When Zr2Si2TeSe (P4mm) (-2% biaxial strain in the (110) plane) is calculated with mBEEF (remark: doubtful: it relaxed to a cell whose proportions differ from the given one's by over 8%), the volume is 22.0 Å³ per atom.

We ran DFT (PBEsol) on MgAlNS (P4/mmm) and found that its volume is 12.6 Å³ per atom.

When Na4Be4As3P (Imm2) is calculated with HSE06 hybrid DFT (remark: doubtful), the mean electron mass is 0.53 electron masses.

We ran r²SCAN+SOC on Sc2Ti2SiGe (Imma) and found that its volume is 18.3 Å³ per atom.

When RbCdYBr6 (P312) is calculated with r²SCAN+D3(BJ)-ATM (remark: doubtful), the hole mass (harmonic mean over directions) is 3.236 m_e.

When cubic SrCl2 (-2.4% (111) biaxial strain) is calculated with PET-OMat-S+D3(BJ) (machine-learned potential), the mean lattice thermal conductivity at 300 K is 2.770 W/(m K), the lattice thermal conductivity across the c axis at 300 K is 2.832 W/(m K), the lattice thermal conductivity along the c axis at 300 K is 2.645 W/(m K) and the mean lattice thermal conductivity at 300 K with a single isotope of each element is 2.787 W/(m K). Experimentally, unstrained SrCl2 (Fm-3m) has a thermal conductivity of 2.3 W/(m K) (300 K) and a thermal conductivity of 2.2074 W/(m K) (ceramic, 299.01 K, hot pressed with 3 vol% TiO2, corrected for TiO2 and radiation, radial heat flow).

When L21 FeCo2Ge (+1.6% [111] uniaxial strain, lateral dimensions fixed) is calculated with PBEsol+DMFT, the largest lasting moment of a d shell in the paramagnet is 2.589 μB and the largest instantaneous moment of a d shell is 2.773 μB.

When TaNb2C3 (P-6m2) (on the lattice of TaMo2C3) is calculated with r2SCAN meta-GGA, the theoretical band gap is 0.00 eV.

When YSc5N4 (C2/m) is calculated with PET-OMat-S (machine-learned potential), the energy of formation is -1.54 eV per atom.

When Ta5Zr (Cmmm) is calculated with HSE06 hybrid DFT, the elastic Debye temperature is 248.8 K.

We ran r²SCAN+D3(BJ) on H2SO4 (C2/c) (under 6 GPa pressure) (remark: without LO-TO splitting) and found that its top optical phonon is 2984 cm⁻¹.

We ran DFT (PBEsol) on MnVCo6Si4 (C2/m) (at the lattice parameters of MnVCo6Ga4) and found that its lowest optical phonon at the zone centre (negative if imaginary) is 111.5 cm⁻¹.

When Li2CuAs (P63/mmc) is calculated with DFT (PBEsol), the density of states within about 0.2 eV of the Fermi level is 0.085 states/eV per atom.

When CrC2 (P6/mmm) is calculated with r2SCAN meta-GGA (remark: not the ground state), the density of states within about 0.2 eV of the Fermi level is 0.350 states/eV per atom, the mean Fermi velocity is 4.331 10⁵ m/s, the spin polarisation near the Fermi level is -24.19 % and the largest spin moment on one atom is 2.411 μB.

We ran DFT (PBEsol) on Hg2Pd3 (C2/m) (at the lattice parameters of Hg2Ag3) and found that its mean distance to the nearest neighbour is 2.851 Å and its mean distance from the Pd site to its 12 nearest neighbours is 2.955 Å.

When Au2In (I4/mmm) is calculated with DFT (PBEsol), the elastic constant C13 is 108.5 GPa, the elastic constant C33 is 236.9 GPa, the elastic constant C44 is 22.24 GPa, the Poisson's ratio (Hill average) is 0.422, the longitudinal speed of sound in a polycrystal is 3.049 km/s and the transverse speed of sound in a polycrystal is 1.123 km/s.